Simulation summary

ordered Cd₀.₂₅Zn₀.₇₅Se₀.₇₅Te₀.₂₅ (Ima2, orthorhombic) was studied in GAM, where its volume equals 28.1 Å³/atom.

Cu₂LaYS₄ (copper lanthanum yttrium sulfide) (I-4m2, tetragonal) was studied in HSE, where its volume equals 20.7 Å³/atom.

Within PET-MAD-S 1.6 (machine-learned potential), In₂ZnSiO₄ (C2/m, monoclinic) is found to have a volume of 12.1 Å³/atom.

Within PET-MAD-S 1.6+D3(BJ) (machine-learned potential), CO₂-III (at 4 GPa) is found to have a volume of 11.5 Å³/atom. As measured, CO2 (Pa-3) at ambient pressure has a volume of 14.82 Å³/atom (150 K, diffraction).

Ta₂NbAl₅ intermetallic (I4/mmm, tetragonal) was studied in PET-OMAD-S (machine-learned potential), where its volume equals 16.0 Å³/atom.

Hf₂Ag₂ZnF₁₄ (hafnium silver zinc fluoride) (C2/m, monoclinic) was studied in HSE, where its volume equals 14.4 Å³/atom.

TaGe (tantalum germanide) (F-43m, cubic) was studied in DFT-LDA, where its volume equals 23.5 Å³/atom.

Within r2SCAN+SOC, V₂Ta₃Si₄ (vanadium tantalum silicide) (P2₁/c, monoclinic) is found to have a volume of 14.4 Å³/atom.

Sc₅PSe₄ (I4/m, tetragonal) (at 8 GPa) was studied in GGA-PBEsol, where its volume equals 18.0 Å³/atom.

MoFe₂B₄ (molybdenum iron boride) (Immm, orthorhombic) (+2% biaxial strain in the (001) plane) was studied in GGA-PBEsol, where its volume equals 8.3 Å³/atom. Experiment gives unstrained MoFe2B4 (Immm) a volume of 8.47 Å³/atom (diffraction).

Within GGA-PBEsol, Cu₂Pb₃Se₃Te₂ (R-3m, rhombohedral) is found to have a volume of 24.4 Å³/atom.

Ba₂Cu₂Cd₂Te₅ (barium copper cadmium telluride) (P1, triclinic) (at 1 GPa) was studied in PET-OMAD-S (machine-learned potential), where its volume equals 29.5 Å³/atom.

Within GGA-PBEsol, Ta (Fd-3m, cubic) is found to have a volume of 18.3 Å³/atom. When Ta (P-421m) is measured, the volume is 18.44 Å³/atom (295 K, diffraction).

Within PET-OMAD-S (machine-learned potential), CuGeO₃ (P2₁/c, monoclinic) (-1.5% biaxial strain in the (001) plane) is found to have a volume of 10.1 Å³/atom. In the lab, unstrained CuGeO3 (Pmma) shows a volume of 11.98 Å³/atom (diffraction).

LiNbO3-type ZnSnO₃ (R3c, rhombohedral) (-0.75% biaxial strain in the (11-20) plane) was studied in rigid-ion Morse (force field), where its volume equals 10.9 Å³/atom.

Ga₅NPAs₃ (P1, triclinic) (P1 order with 40% unlike pairs) was studied in r²SCAN, where its volume equals 19.6 Å³/atom.

Zr₄Pd₅In intermetallic (P4/mmm, tetragonal) was studied in HISS, where its volume equals 18.5 Å³/atom.

Within r2SCAN+D3(BJ), C₁₅H₇Cl₂N₄O₂ (P2₁/c, monoclinic) (at 0.5 GPa) is found to have a volume of 11.0 Å³/atom. Experimentally, C15H7Cl2N4O2 (P21/c) at ambient pressure has a volume of 11.85 Å³/atom (293 K, diffraction).

Within GGA-PBEsol, Mn₃IrCu₂Al₃ intermetallic (P-62m, hexagonal) (at 12 GPa) is found to have a volume of 12.4 Å³/atom.

Cs2KYBr6 (Fm-3m) (+2.4% biaxial strain in the (001) plane) was studied in PET-OMAD-S+D3(BJ) (machine-learned potential), where its volume equals 39.0 Å³/atom.

CoNi₁₂Au₃ intermetallic (P4/mmm, tetragonal) was studied in r²SCAN, where its volume equals 11.9 Å³/atom.

Within GGA-PBEsol, PbCdSnTe₃ (lead cadmium tin telluride) (P3m1, trigonal) (+1.2% biaxial strain in the (0001) plane) is found to have a volume of 30.7 Å³/atom.

Sr2TeI2 (R-3m) was studied in BEEF-vdW, where its volume equals 45.6 Å³/atom.

A15 V₃Sn (Pm-3n, cubic) (-1% biaxial strain in the (111) plane) was studied in HSE12s, where its volume equals 14.7 Å³/atom. Experimentally, unstrained V3Sn (Pm-3n) has a volume of 15.44 Å³/atom (diffraction).

CrCo5Cu2 (I4/mmm) was studied in MACE-MPA-0 (machine-learned potential), where its volume equals 11.2 Å³/atom.

Within rev-vdW-DF2, CCl₂F₂ (Fdd2, orthorhombic) is found to have a volume of 19.7 Å³/atom.

Within MACE-MPA-0 (machine-learned potential), PdSn3 (Pmmn) (+1% biaxial strain in the (001) plane) is found to have a volume of 24.1 Å³/atom. As measured, unstrained PdSn3 (Cmce) has a volume of 22.60 Å³/atom (diffraction).

Within GGA-PBEsol, Mg2Be3S4Se (Imm2) is found to have a volume of 17.8 Å³/atom.

Within MACE-MPA-0 (machine-learned potential), HfRhAgSn (F-43m) is found to have a volume of 18.3 Å³/atom.

CsCoC4O4 (I-4) was studied in HSE, where its volume equals 20.0 Å³/atom.

C₃F₆ (P-1, triclinic) (at 4 GPa) was studied in DFT-LDA, where its volume equals 9.8 Å³/atom.

Within GGA-PBEsol, MgNiSn₂O₆ (magnesium nickel tin oxide) (R3, rhombohedral) (spins ferromagnetic) is found to have a volume of 11.2 Å³/atom.